First-principles data

| compound | space group | case | functional | remark | highest phonon wavenumber at q = 0 (without LO–TO splitting) [cm⁻¹] | experimental value |
|---|---|---|---|---|---|---|
| tetragonal Lu8Si5C | I-4, No. 82 | - | PBEsol | without LO-TO splitting | 394 | - |
| Ca3WO6 | P21/c | +2.4% biaxial strain in the (100) plane, other dimensions held | r²SCAN | without LO-TO splitting | 782 | unstrained Ca3WO6 (P21/c): highest zone-centre phonon 811 cm⁻¹ (powder, Raman) |
| tetragonal AuPt2Zn | I-4m2, No. 119 | - | HSE06 | without LO-TO splitting | 175 | - |
| trigonal Cs6Te2SeS | P3, No. 143 | - | r²SCAN | without LO-TO splitting | 367 | - |
| Ca6S5Se | C2/m | - | PET-OMAD-S (machine-learned potential) | without LO-TO splitting | 269 | - |
| tetragonal NiIn2 | I4/mcm, No. 140 | in the unit cell of IrIn2 | PBEsol | without LO-TO splitting | 172 | - |
| tetragonal LaPtIn3 | I4mm, No. 107 | (001) biaxial strain, ε = -2% | HSE06 | without LO-TO splitting | 190 | - |
| rhombohedral MgAl2SiO6 | R-3, No. 148 | - | r²SCAN+D3(BJ) | without LO-TO splitting | 822 | - |